Within DFT-r2SCAN, Pd3Pt3Ag2 (space group P2/m) is found to have a cell volume per atom of 15.5 A^3/atom. Within PET-OMat-S (machine-learned potential), Mn2RuGa3 (space group P4/mmm) (remark: doubtful: it relaxed to a cell whose proportions differ from the given one's by over 8%) is found to have a highest Γ-point phonon frequency of the simulation cell of 237.8 cm-1. Experimentally, Hf3N4 (I-43d) has a volume of 10.75 Å³/atom (diffraction). Within DFT-PBEsol, Hf3N4 (space group R-3m) is found to have a cell volume per atom of 11.8 A^3/atom. Measurements on MoNi4 (I4/m) find a volume of 11.66 Å³/atom (diffraction). β-MoNi4 was studied in SevenNet-l3i5 (machine-learned potential), where its cell volume per atom equals 11.7 A^3/atom.